Within r2SCAN+rVV10 with HSE06 band edges, dicalcium nitride/1L-MoSSe (S side down) (remark: this method failed a lab check: a barrier's change between two contacts, against spectra) is found to have an n-SBH of 0.428 eV and a p-SBH of 1.52 eV.

I4_1/amd yttrium orthovanadate (100) on an I4_1/amd terbium vanadate (100) substrate was studied in r2SCAN+rVV10 with HSE06 band edges (remark: 4f levels left out), where its valence band discontinuity ΔEv (positive if higher in the film) equals -0.0130 eV and its conduction band discontinuity ΔEc (positive if higher in the film) equals -0.0142 eV.

Pbcn Rh2O3(001) on Ia-3 Sc2O3(110) was studied in r2SCAN+rVV10, where its work of separation W_sep equals 1.41 J/m^2, its shortest distance across the interface equals 1.99 Å and its interface dipole barrier equals 2.13 eV.

Within r2SCAN+rVV10 with HSE06 band edges, a film of R3m nickel(II) sulfide (10-11) on P4_2/mnm magnesium fluoride (100) (remark: this method failed a lab check: a barrier's change between two metals on one substrate) is found to have an n-SBH of 3.19 eV and a p-SBH of 6.44 eV.

Within r2SCAN+rVV10, a Pm-3m YAg (100)/I4/mcm copper dialuminide (110) junction is found to have a work of separation W_sep of 2.72 J/m^2, a shortest distance across the interface of 2.90 Å and a contact potential difference (CPD) of -0.960 eV.

P4/nmm Bi2OS2(001) on Cmcm La3TaO7(100) was studied in r2SCAN+rVV10, where its work of separation W_sep equals 0.443 J/m^2, its shortest distance across the interface equals 3.31 Å and its interface dipole barrier equals 1.35 eV.

Measurements on ZrB2 (P6/mmm) find a volume of 10.18 Å³/atom (diffraction). AlB2-type zirconium boride was studied in DFT-r2SCAN, where its cell volume per atom equals 10.3 Å³/atom.

Within r2SCAN+rVV10, a P-3m1 dititanium oxide (10-10)/F-43m boron phosphide (110) junction (remark: this method failed a lab check: work of separation) is found to have a work of separation W_sep of 3.74 J/m^2.

Experimentally, Ni on TiO2 has a work of adhesion of 1.76 J/m² (liquid metal, sessile drop). Within r2SCAN+rVV10, Ni(001) on TiO2(101) (rutile structure) (remark: this method failed a lab check: a work of adhesion's change between two substrates) is found to have a work of separation W_sep of 1.81 J/m^2, a min(W_sep, 2γ_metal) of 1.81 J/m^2 and a contact angle of 112 deg.

Within r2SCAN+rVV10, a R-3m Ti8C5 (0001)/R3m Sb2TeSe2 (0001) junction is found to have a shortest distance across the interface of 2.67 Å.

Within r2SCAN+rVV10 with HSE06 band edges, nickel disilicide (111)/1L-SnO (remark: this method failed a lab check: a barrier's change between two contacts, against spectra) is found to have an n-SBH of 1.64 eV and a p-SBH of 2.35 eV.

a Pnma dicalcium stannide (001)/Pca2_1 hafnium oxide (100) junction was studied in r2SCAN+rVV10, where its work of separation W_sep equals 1.23 J/m^2, its shortest distance across the interface equals 2.24 Å and its interface dipole barrier equals -0.934 eV.

Within r2SCAN+rVV10, a Fm-3m titanium nitride (100)/P-3m1 MgAl2C2 (0001) junction (remark: this method failed a lab check: work of separation) is found to have a work of separation W_sep of 1.50 J/m^2.

Y3AlO6 (Cmc2_1, orthorhombic) was studied in DFT-HSE06, where its calculated energy band gap equals 6.08 eV.

Within r2SCAN+rVV10 with HSE06 band edges, I4/mmm lanthanum oxytelluride (102) on a Fd-3m germanium (100) substrate, fit 2 is found to have a valence band discontinuity ΔEv (positive if higher in the film) of -1.23 eV and a conduction band discontinuity ΔEc (positive if higher in the film) of 0.715 eV.

Within r2SCAN+rVV10, the CaFI/Mo0.25W0.75Se2 vdW heterojunction is found to have an interlayer binding energy per unit area of 12.7 meV/Å², a vertical distance between the layers of 3.70 Å and an interfacial dipole step ΔV of -0.0715 eV.

P41212 Ti5Si4(001) on P42/m PdS(100) was studied in r2SCAN+rVV10 with HSE06 band edges (remark: this method failed a lab check: a barrier's change between two metals on one substrate), where its n-SBH equals -0.212 eV and its p-SBH equals 1.09 eV.

Within r2SCAN+rVV10 with HSE06 band edges, a film of Fm-3m niobium carbide (100) on P4_2/mnm germanium dioxide (100) (remark: this method failed a lab check: a barrier's change between two metals on one substrate) is found to have an n-SBH of -0.0186 eV and a p-SBH of 3.77 eV.

Within r2SCAN+rVV10, a P6_3/mmc beryllium (0001)/R-3m Sb2Te2Se (0001) junction is found to have a shortest distance across the interface of 2.99 Å and an interface dipole barrier of 0.713 eV.

Within r2SCAN+rVV10 with HSE06 band edges, I-42m Cu2CdSiTe4 (110) on a R-3m RbHoSe2 (10-14) substrate (remark: 4f levels left out) is found to have a valence band discontinuity ΔEv (positive if higher in the film) of 0.449 eV and a conduction band discontinuity ΔEc (positive if higher in the film) of -0.975 eV.

Within r2SCAN+rVV10, Pmc21 AlGaN2(100) [wurtzite (11-20)] on P21/c TaON(100) is found to have a work of separation W_sep of 3.46 J/m^2, a shortest distance across the interface of 1.71 Å and an interface dipole barrier of -1.92 eV.

Within r2SCAN+rVV10, Pbam Ca2SnO4(010) on Fd-3m C(111) is found to have a shortest distance across the interface of 1.39 Å.

a F-43m boron nitride (100)/Cmcm magnesium dititanate (110) junction, fit 2 was studied in r2SCAN+rVV10, where its work of separation W_sep equals 1.50 J/m^2, its shortest distance across the interface equals 1.41 Å and its interface dipole barrier equals 1.48 eV.

Within r2SCAN+rVV10, a Fm-3m aluminum (111)/P6_3/mmc tungsten disulfide (0001) junction (remark: this method failed a lab check: work of separation) is found to have a work of separation W_sep of 0.423 J/m^2.